Computed values

compound; symmetry; case; functional; remark; result; measured
LaIn3; Pm-3m; -; AM05; doubtful: it includes the strain energy of another functional's geometry; formation energy -0.51 eV atom⁻¹; formation enthalpy -209 kJ/mol (AuCu3 type, 298 K, calorimetry)
Sr3Ga3SiGe2H3; R3; -; DFT-PBEsol; doubtful; "average ε_∞ 16.31; orientationally averaged refractive index in the long-wavelength limit 4.039"; -
rock-salt CaSe; Fm-3m; +0.75% uniaxial strain along [001]; GLLB-SC; doubtful; electron effective mass 0.40 m0; -
MoSi2-type Hf2Cu; I4/mmm; -; DFT-r2SCAN; -; "DOS within ~0.2 eV of E_F 0.456 states/eV per atom; ⟨v_F⟩ 4.137 10⁵ m/s"; -
AlBNAs; R3m; -; HSE06@PBE; -; calculated band gap 0.96 eV; -
rock-salt CsF; -; -; optB88-vdW; -; V/N 27.7 Å³/atom; volume 27.11 Å³/atom (diffraction)
AgSn; P-3m1; -; PET-OMAD-S (machine-learned potential); -; lowest zone-center optical phonon frequency (negative if imaginary) 16.92 1/cm; -
KBiS2; R-3m; -; DFT-PBEsol; -; "G_VRH 24.56 GPa; VRH Young's modulus 61.61 GPa; C11 80.94 GPa; C12 22.66 GPa; C13 26.44 GPa"; -
rock-salt NaF; Fm-3m; at 1.5 GPa; DFT-PBEsol; -; "lattice parameter along the a axis 4.585 Å; ρ 2.894 g/cm3; average nearest-neighbor distance 2.292 Å; shortest center-to-vertex distance in the Na coordination polyhedron 2.292 Å; d_max from Na to its first coordination shell 2.292 Å; volumetric strain -2.785 %"; "NaF (Fm-3m) at ambient pressure: a = 4.62 Å (298 K); NaF (villiaumite, Fm-3m) at ambient pressure: density 2.8021 g/cm³ (X-ray)"
ordered Sc0.5Al0.5N; P-4m2; -; DFT-PBEsol; -; "lowest zone-center optical phonon frequency (negative if imaginary) 268.6 1/cm; average lattice thermal conductivity at room temperature 83.24 W/(m·K); in-plane (⊥ c) lattice thermal conductivity at room temperature 95.79 W/(m·K); c-axis phonon thermal conductivity κ_ph at room temperature 58.13 W/(m·K); directionally averaged lattice thermal conductivity at room temperature without isotope scattering 83.30 W/(m·K)"; -
WTiC; R3m; -; DFT-PBEsol; -; "ρ 10.87 g/cm3; average nearest-neighbor distance 2.092 Å; lattice parameter along the a axis 2.998 Å; c-axis length 14.35 Å; average distance from the Ti site to its 3 nearest neighbors 2.088 Å"; -
Ti2AlC MAX phase; -; -1.5% biaxial strain in the (0001) plane; DFT-PBEsol; -; "phonon contribution to the basal-plane electrical resistivity at room temperature 8.327 uOhm cm; phonon contribution to the c-axis resistivity at room temperature 33.28 uOhm cm; EPC constant λ 0.154; electron mean free path at room temperature 15.89 nm"; "unstrained Ti2AlC (211 MAX phase, P63/mmc): resistivity 36 μΩ cm (300 K); unstrained Ti2AlC (P63/mmc): resistivity 36 μΩ cm (295 K)"